Calculated properties

| crystal | symmetry | case | method | remark | average volume per atom [Å3/atom] | experiment |
|---|---|---|---|---|---|---|
| orthorhombic AgBiO$_2$ | Pmc2$_1$ | -1% biaxial strain in the (001) plane | PET-OMAD-S+D3(BJ) (machine-learned potential) | doubtful: it relaxed to a cell whose proportions differ from the given one's by over 8% | 14.3 | - |
| rhombohedral AgGaOTe | R3m | - | DFT (PBEsol) | - | 18.7 | - |
| hexagonal WC | - | at 12 GPa | DFT (r2SCAN) | - | 10.1 | WC (P-6m2) at ambient pressure: volume 10.38 Å³/atom (300 K, diffraction) |
| cubic ordered Ba$_{0.75}$Sr$_{0.25}$O | Pm$\bar{3}$m | +1.5% uniaxial strain along [001] | MACE-MPA-0 (machine-learned potential) | - | 21.0 | - |
| trigonal ordered NbS$_{0.5}$Se$_{1.5}$ | P3m1 | - | DFT (LDA) | - | 20.5 | - |
| rhombohedral CdSnAsBi | R3m | - | PET-OMAD-S (machine-learned potential) | - | 32.2 | - |
| GaN | - | - | DFT (PBEsol) | - | 11.8 | volume 11.52 Å³/atom (diffraction) |
| ZnGeO$_3$ ilmenite | - | at 1.5 GPa | rigid-ion Morse (force field) | - | 9.7 | - |
| hexagonal TlGaSSe | P$\bar{6}$m2 | - | PBE+D3(BJ) | - | 25.9 | - |
| tetragonal Al$_3$NAs$_2$ | I$\bar{4}$m2 | - | PW91 | - | 18.2 | - |
| Ta2Nb2AsP3 | C2 | -1% uniaxial strain along [010] | DFT (PBEsol) | - | 15.8 | - |
| rhombohedral HgAlO$_2$ | R$\bar{3}$m | - | CHGNet 0.3.0 (machine-learned potential) | - | 11.8 | - |
| Co3NiGeSi3 | Pm | - | PW91 | - | 12.4 | - |
| MgZnO2 | R-3m | - | DFT (PBEsol) | - | 9.5 | - |
| GaAlN2O8 | C2 | +0.8% biaxial strain in the (001) plane | SevenNet-0 (machine-learned potential) | - | 11.4 | - |
| rhombohedral ordered HgSe$_{0.5}$Te$_{0.5}$ | R$\bar{3}$m | - | DFT (LDA) | - | 24.5 | - |
| monoclinic W$_7$Co | C2/m | - | EAM (force field) | not the ground state | 15.6 | - |
| orthorhombic ordered Mo$_{0.75}$W$_{0.25}$S$_2$ | Imm2 | +0.5% uniaxial strain along [100] | DFT (LDA) | - | 16.9 | - |
| orthorhombic LiCoPO$_4$ | Pnma | +3% uniaxial strain along [010] | SevenNet-0 (machine-learned potential) | - | 10.3 | unstrained LiCoPO4 (Pnma): volume 10.11 Å³/atom (300 K, diffraction) |
| monoclinic CdFe$_4$O$_7$ | C2/c | - | PBE+U | - | 14.4 | - |
| hexagonal FeSi | P6$_3$/mmc | started as wurtzite | DFT (PBE) | doubtful | 16.0 | - |
| Sr2CuO3 | Immm | +1.5% biaxial strain in the (001) plane | PET-OMat-S (machine-learned potential) | - | 15.2 | unstrained Sr2CuO3 (Immm): volume 14.54 Å³/atom (diffraction) |
| monoclinic In$_2$Al$_2$PAs$_3$ | Cm | -0.8% uniaxial strain along [010] | DFT (PBEsol) | - | 24.6 | - |
| hexagonal TaNbCN | P$\bar{6}$ | -2% uniaxial strain along [0001] | PET-OMat-S (machine-learned potential) | - | 11.8 | - |
| orthorhombic Ca$_2$Si | - | -3% uniaxial strain along [010] | SevenNet-0+D3(BJ) (machine-learned potential) | - | 26.2 | - |
| GePbCSn | P-4m2 | - | DFT (PBE) | - | 24.2 | - |
| cubic Li$_2$CuP | Fm$\bar{3}$m | - | PET-MAD-S 1.6 (machine-learned potential) | - | 12.2 | Li2CuP (P-3m1): volume 13.68 Å³/atom (diffraction) |
| SnSi2O6 | C222 | -0.8% biaxial strain in the (001) plane | DFT (PBEsol) | - | 16.2 | - |
| monoclinic ordered Ta$_{0.6}$Nb$_{0.4}$C | C2/m | +1% biaxial strain in the (001) plane | MACE-MPA-0 (machine-learned potential) | - | 11.4 | - |
| rhombohedral Si$_2$CSn | R3m | at 4 GPa | DFT (LDA) | - | 15.3 | - |
| trigonal PbMgSeTe | P3m1 | at 1.5 GPa | DFT (LDA) | - | 31.9 | - |
| InCrO3 | Pna21 | +1.6% biaxial strain in the (100) plane | MACE-MPA-0 (machine-learned potential) | - | 11.3 | - |